DFT results

DFT (r2SCAN) gives Ta2N (space group P-31m) a volume of 13.3 Å³/atom. r²SCAN+rVV10 predicts that CsInSiF6 (space group P3m1) has a volume of 16.7 Å³/atom. at 0 K, r²SCAN predicts that Ag2HgBr4 (space group I-4) has a largest clamped Pockels coefficient r of 16.16 pm/V, a clamped n³r in the best direction of 138.1 pm/V and a largest clamped n³r over the permittivity along the field of 13.98 pm/V. DFT (r2SCAN) gives AlLa2Pt2 (space group Immm, orthorhombic) a density of 9.97 g/cm³, an energy above competing phases of 64 meV/atom and a states at Fermi level of 0.71 per eV per atom. r²SCAN, for the best-conducting or the mean polarisation predicts that Mg2B3C (space group Pmm2) has a photon energy at which transitions between bands give an ε2 of 1 for the best-conducting or the mean polarisation of 4.33 eV and an energy of the lowest plasmon for the best-conducting or the mean polarisation of 2.46 eV. hybrid DFT (HSE06) gives AuH3Sr2 (space group P-3m1, trigonal) an energy of formation of -0.51 eV/atom. a learned potential, on a structure that the potential relaxed and DFT didn't gives O5P2 (space group I41, tetragonal) a volume by a learned potential, on a structure that it relaxed and DFT didn't of 14.78 Å³ per atom, a formation energy by a learned potential, on a structure that it relaxed and DFT didn't of -2.224 eV per atom and an energy above rivals by a learned potential, on a structure that it relaxed and DFT didn't of 33 meV per atom. Experimentally, O5P2 (Pnma) has a volume of 11.50 Å³/atom (233 K, diffraction). Experimentally, P4O10 (phase not stated) has a formation enthalpy of -713.2 kcal/mol (298 K, relative to white phosphorus). r²SCAN+rVV10 gives CaCl6Sr2 (space group P-62m, hexagonal) an energy above competing phases of 13 meV/atom. the Bethe-Salpeter equation (on r²SCAN's bands) gives wurtzite LaN a binding energy of the lowest singlet exciton by the Bethe-Salpeter equation of 0.162 eV. DFT (r2SCAN) gives B2DyIr3 (space group P6/mmm, hexagonal) a density of 15.81 g/cm³, an energy above competing phases of 5 meV/atom and a states at Fermi level of 0.28 per eV per atom. DFT (r2SCAN) predicts that BMgNaO3 (space group P213, cubic) has an energy of formation of -2.61 eV/atom. DFT (r2SCAN) predicts that CaCs4F6 (space group R-3c, rhombohedral) has a volume of 23.7 Å³/atom.